Computed values

[mBJ] SrAl₂ZrO₆ (P4/mmm, tetragonal): hole mass (harmonic mean over directions) = 0.942 m_e
[DD-r2SCANH] BaBe₂CdB₂O₆F₂ (P3̄, trigonal), on the lattice of BaBe2ZnB2O6F2: computed smallest direct gap = 8.765 eV
[r2SCAN] Ni2Cu4In7Sn (Pm): density of states within about 0.4 eV of the Fermi level = 0.414 states/eV per atom
[HSE06] ordered Ge₃Sn₀.₅Si₁.₅C₃ (Pm, monoclinic), +2% biaxial strain in the (001) plane, other dimensions held: computed smallest direct gap = 0.819 eV, mean in-plane stress, positive in tension = 7.248 GPa
[HSE06] ordered Ga₀.₄Sc₀.₆N (C2/m, monoclinic), on the lattice of Ga2Al3N5: computed smallest direct gap = 2.493 eV
[MN12-SX] α-AgGaO₂: computed band gap = 2.09 eV [experimental value: band gap = 2.5 eV (3-layer polytype, powder, diffuse reflectance)]
[WC] B3 BeS, -1.5% biaxial strain in the (111) plane: volume = 13.9 Å³ per atom
[PBE] La₅Ni₂Sn₄ (Pbam, orthorhombic): volume = 26.8 Å³ per atom